Simulation summary

| compound | symmetry | method | mean atomic volume [A^3/atom] | expt. |
|---|---|---|---|---|
| Ba$_{2}$AgScO$_{4}$ | P4/mmm | r2SCAN meta-GGA | 17.9 | - |
| Nb$_{2}$SnC MAX phase | - | r2SCAN meta-GGA | 15.9 | - |
| CaSi7N10 | Pc | HSE06 hybrid DFT | 11.8 | - |
| Ag2HgGeSe4 | I-4 | r2SCAN+rVV10 | 26.2 | - |
| Tb2Dy3S6 | C2/m | r2SCAN meta-GGA | 22.8 | - |
| Ba$_{3}$P$_{14}$ | P2$_{1}$/c | r2SCAN+rVV10 | 25.0 | volume = 24.94 Å³/atom (diffraction) |
| Mg2Pt3Sn2 | R3m | r2SCAN meta-GGA | 18.4 | - |
| inverse perovskite Ti$_{3}$AlN | - | r2SCAN meta-GGA | 13.9 | - |
| Ti$_{3}$CrGaGe$_{3}$ | P$\bar{3}$1m | r2SCAN meta-GGA | 15.5 | - |
| VCoIr | P21/m | r2SCAN meta-GGA | 12.8 | - |
| Ca$_{4}$AsCl$_{5}$ | C2/m | r2SCAN meta-GGA | 28.1 | - |
| MnFe$_{2}$Co | I4/mmm | r2SCAN meta-GGA | 11.7 | - |
| D023 MnPd3 | I4/mmm | r2SCAN meta-GGA | 14.9 | volume = 14.83 Å³/atom (diffraction) |
| Li$_{4}$Fe$_{3}$AlO$_{8}$ | P$\bar{4}$m2 | r2SCAN+U | 8.7 | - |
| Ca$_{3}$Sn | Pm$\bar{3}$m | r2SCAN meta-GGA | 31.2 | - |
| Sn$_{4}$S$_{5}$ | I4/m | r2SCAN meta-GGA | 24.5 | - |
| Ti3InO | Cmcm | r2SCAN meta-GGA | 14.9 | - |
| Ir2Pt4Si5 | P21/m | r2SCAN meta-GGA | 15.0 | - |
| Li$_{2}$MnSiO$_{4}$ | Pmn2$_{1}$ | r2SCAN+U | 10.5 | volume = 10.52 Å³/atom (295 K, diffraction) |
| Zr$_{2}$ReIn | P4/mmm | DFT (PBEsol) | 19.5 | - |
| Zn$_{3}$CrN$_{4}$ | Pmn2$_{1}$ | r2SCAN meta-GGA | 11.3 | - |
| KCa$_{5}$Mg$_{5}$AlSi$_{12}$O$_{36}$ | C2 | r2SCAN meta-GGA | 10.9 | - |
| TiNbC$_{2}$ | R$\bar{3}$m | r2SCAN meta-GGA | 10.7 | - |
| Ag$_{2}$MgSiSe$_{3}$S | Cm | r2SCAN meta-GGA | 24.2 | - |
| WFe$_{2}$ | I4/mmm | r2SCAN meta-GGA | 12.9 | - |
| Ti$_{8}$RhCu$_{3}$ | P4/mmm | r2SCAN meta-GGA | 15.3 | - |
| BaO$_{3}$ | Aea2 | r2SCAN meta-GGA | 16.8 | - |
| orthorhombic FeGaO$_{3}$ | Pna2$_{1}$ | r2SCAN meta-GGA | 10.4 | - |
| Rb$_{2}$MnF$_{6}$ | P6$_{3}$mc | r2SCAN+U | 16.1 | volume = 15.67 Å³/atom (diffraction) |
| YMn4B4 | P2/c, No. 13 | r2SCAN meta-GGA | 11.0 | - |
| HgZn$_{2}$Te$_{2}$Se | Cmc2$_{1}$ | r2SCAN+rVV10 | 28.2 | - |
| Tl$_{3}$PmSe$_{3}$ | P2$_{1}$/m | r2SCAN+rVV10 | 32.6 | - |